Calculated properties

formula & space group & case & measured & theory & result \\
\hline
SnGe3Si2N8 & Pm & +2.4% uniaxial strain along [100] & - & PBE+D3(BJ) & electron band mass 0.31 m0 \\
rhombohedral ordered Ge$_{0.3}$Si$_{0.7}$ & R3m & P = 6 GPa & - & r²SCAN0 & calculated direct band gap 2.645 eV \\
orthorhombic Pb$_{3}$Si$_{5}$ & Pmm2 & (001) in-plane biaxial strain of -1% & - & GGA-PBEsol & average DOS within approximately ±0.2 eV of the Fermi level 0.306 states/eV per atom; direction-averaged in-plane stress σ$_{ip}$ (positive for tension) -0.673 GPa \\
NaAgBrI & R3m & - & - & PBE+D3(BJ) & electron band mass 0.24 m0 \\
SnSiGe2 & I-42d & +2% uniaxial strain along [001] & - & r2SCAN meta-GGA & lowest optical-branch frequency at the BZ center (negative for an imaginary mode) 72.80 cm^-1 \\
B2 CoFe & Pm-3m & - & volume 11.66 Å³/atom (diffraction) & MEAM (force field) & volume 11.7 Å³/atom \\
tetragonal As$_{2}$W & I4/mmm & - & - & DFT-LDA & average DOS within approximately ±0.2 eV of the Fermi level 0.624 states/eV per atom; mean carrier speed at the Fermi energy 5.664 10⁵ m/s \\
monoclinic ordered Sn$_{0.75}$Si$_{0.25}$O$_{2}$ & P2/m & P = 10 GPa & - & r2SCAN meta-GGA & unit-cell parameter a 4.520 Å; cell parameter along the b axis 3.063 Å; c-axis lattice parameter 9.170 Å; crystal density 6.701 g/cm³; mean distance to the closest neighbouring atom 1.919 Å \\